## ordered Sc0.2Al0.8N (Immm), (001) plane strained biaxially by -3.6%
DFT (PBEsol) results
hole mass (harmonic mean over directions): 0.555 m_e
median energy of the optical transitions: 8.450 eV
mean in-plane stress, positive in tension: -24.54 GPa

## ordered Al0.25In0.75S (Pm)
EV93 results
calculated band gap: 1.70 eV

## Fe2Au6Ag intermetallic (C2/m)
r2SCAN+SOC results
density of states within about 0.2 eV of the Fermi level: 0.481 states/eV per atom
largest spin moment on one atom: 3.327 μB
largest orbital moment on one atom, in size: 0.021 μB

## Ni3CuO (nickel copper oxide) (Pm-3m)
BEEF-vdW results
lowest optical phonon at the zone centre (negative if imaginary): 139.5 cm⁻¹

## C20Br14N4 (P-1), under 3 GPa pressure
HSE06+D3(BJ) results
calculated smallest direct gap: 1.847 eV

## wurtzite ZnTe (P63mc), -1.5% biaxial strain in the (11-20) plane
PBEsol+D3 results
volume: 27.7 Å³/atom
measured: unstrained ZnTe (P63mc): volume 27.59 Å³/atom (diffraction)

## CsNa4LiBi2 intermetallic (P3m1)
revTPSS results
remark: doubtful: it includes the strain energy of another functional's geometry
energy of formation: -0.36 eV/atom

## NbWSe5 (niobium tungsten selenide) (P2_1/m), (100) plane strained biaxially by +2.4%
rev-vdW-DF2 results
density of states within about 0.4 eV of the Fermi level: 0.236 states/eV per atom
energy relative to the unstrained cell: 10.29 meV/atom
mean in-plane stress, positive in tension: 3.133 GPa

## cubic germanium monotelluride
r2SCAN+rVV10 results
remark: doubtful: the gap is so narrow that the bands may be crossed or inverted
calculated band gap: 0.11 eV
measured: GeTe (amorphous): optical gap 0.5 eV (300 K, photon energy where absorption coefficient is 100 cm-1, optical absorption)

## MgPd3 intermetallic (Pmmn)
PET-OMat-S (machine-learned potential) results
volume: 15.7 Å³/atom

## MgMn2Zn3S2Se4 (Cm)
DFT (r2SCAN) results
mean electron mass: 0.16 m_e

## LaGaSn intermetallic (P6/mmm)
SevenNet-0 (machine-learned potential) results
bulk modulus: 44 GPa